Calculated properties

Crystal & Symmetry & System & Theory & Remark & Result & observed \\
\hline
orthorhombic Co$_{2}$NiCu$_{2}$ & Immm, No. 71 & (001)-oriented surface, 18.6 Å film & DFT-LDA & doubtful: it includes the strain energy of another functional's geometry & surface energy γ 3.88 J/m² & - \\
monoclinic MgCdZnCuO$_{4}$ & Pm, No. 6 & - & SevenNet-l3i5 (machine-learned potential) & - & formation energy per atom -1.31 eV/atom & - \\
B1 CdO & - & (001)-oriented surface, 11.9 Å film & DFT (PBE) & - & mean nearest-neighbor separation 2.384 Å; slab thickness between the outermost nuclei 9.569 Å; shortest interatomic distance d$_{min}$ 2.377 Å & - \\
monoclinic GaSc$_{2}$SbSeTe$_{5}$ & Pm, No. 6 & - & SevenNet-0 (machine-learned potential) & - & formation energy per atom -0.78 eV/atom & - \\
hexagonal Mg$_{2}$Sn & P$\bar{6}$2m, No. 189 & - & DFT (PBE) & - & density of electronic states g(E) within roughly 0.4 eV on either side of the Fermi level 0.465 states/eV per atom & - \\
trigonal ordered Sn$_{0.125}$Ge$_{0.875}$ & P3m1, No. 156 & $\mathrm{Sn_{Ge}}^{0}$ center (site 2 of 7), 32-atom cell & DFT (PBEsol) & - & calculated ε(lowest unoccupied) − ε(highest occupied) 0.000 eV & - \\
monoclinic ordered GeS$_{0.4}$Te$_{0.6}$ & Cm, No. 8 & - & DFT (PBEsol) & - & formation energy per atom -0.16 eV/atom & - \\
trigonal HfSSe & P3m1, No. 156 & freestanding sheet, 3 layers & DFT-LDA & doubtful & VBM depth below vacuum 5.70 eV & - \\
orthorhombic ordered Rb$_{0.5}$K$_{0.5}$CuO$_{2}$ & Amm2, No. 38 & (010)-oriented surface, 9.4 Å film & MACE-MPA-0+D3(BJ) (machine-learned potential) & - & surface energy γ 0.39 J/m² & - \\
tetragonal RbFe$_{2}$As$_{2}$ & I4/mmm, No. 139 & - & MACE-MPA-0 (machine-learned potential) & - & atomic volume 20.7 A^3/atom & - \\
beta-Ga$_{2}$O$_{3}$ & C2/m, No. 12 & (100)-oriented surface, 11.8 Å film & DFT-LDA & - & electron affinity 4.94 eV & electron affinity = 4 eV (single crystal, (100) face, photoemission spectroscopy) \\
monoclinic Hf$_{2}$ZrSe$_{3}$Te$_{3}$ & Cm, No. 8 & freestanding sheet, 2 layers & PBE+D3(BJ) & - & cleavage energy E$_{cl}$ 0.46 J/m² & - \\
delta-MoN & P6$_{3}$mc, No. 186 & $\mathrm{S_{N}}$ center (site 2 of 2), 1 in 16 & DFT (PBE) & doubtful: the average over energy may be far from the value at the Fermi level itself, and can even change the other way & density of electronic states g(E) within roughly 0.4 eV on either side of the Fermi level 0.426 states/eV per atom & - \\
W2MoSi6 & Fmmm & (001) surface, 13.7 Å film & DFT (PBE) & - & work function φ 4.31 eV & - \\
B2 TiRu & - & - & DFT-LDA & - & density of electronic states g(E) within roughly 0.4 eV on either side of the Fermi level 0.309 states/eV per atom & - \\
tetragonal Ti$_{3}$NbCo$_{8}$ & P$\bar{4}$m2, No. 115 & $\mathrm{Vac_{Ti}}^{0}$ center (next to 12 Co and 4 Ti), 24-atom cell & DFT (PBEsol) & - & density of electronic states g(E) within roughly 0.4 eV on either side of the Fermi level 1.413 states/eV per atom & - \\
tetragonal BaNi$_{2}$As$_{2}$ & - & - & DFT (PBEsol) & - & formation energy per atom -0.68 eV/atom & - \\
NbP & I41md & (110) surface, 10.6 Å film & DFT (PBEsol) & - & surface energy γ 2.52 J/m² & - \\
zinc-blende SiC & - & - & MEAM (force field) & - & atomic volume 10.4 A^3/atom & volume = 10.35 Å³/atom (diffraction) \\
monoclinic Li$_{2}$ScNbS$_{4}$ & P2/m, No. 10 & - & DFT (PBE) & - & atomic volume 17.0 A^3/atom & - \\
monoclinic B$_{4}$N$_{3}$P & Cm, No. 8 & (010)-oriented surface, 6.8 Å film & DFT (PBEsol) & - & surface energy γ 0.66 J/m² & - \\
trigonal NbWSSe$_{3}$ & P3m1, No. 156 & $\mathrm{Bi_{Se}}$ center (site 2 of 3), 16.7% Bi & MS2 & doubtful & density of electronic states g(E) within roughly 0.4 eV on either side of the Fermi level 0.514 states/eV per atom & - \\
orthorhombic Ba$_{2}$SrTi$_{3}$O$_{9}$ & Cmmm, No. 65 & - & MACE-MPA-0 (machine-learned potential) & - & atomic volume 12.8 A^3/atom & - \\
tetragonal PtCu$_{2}$ & I4/mmm, No. 139 & - & DFT (r2SCAN) & - & density of electronic states g(E) within roughly 0.4 eV on either side of the Fermi level 0.392 states/eV per atom & - \\